How well do first-principles methods describe NaSr2IO6 (P21/c)?

### Highest zone-center phonon (calculated without LO-TO splitting)
| source | value | notes |
|---|---|---|
| expt. | 725 cm⁻¹ | powder, Raman spectroscopy |
| expt. | 722 cm⁻¹ | powder, Raman |
| r²SCAN | 720 cm⁻¹ | calculated |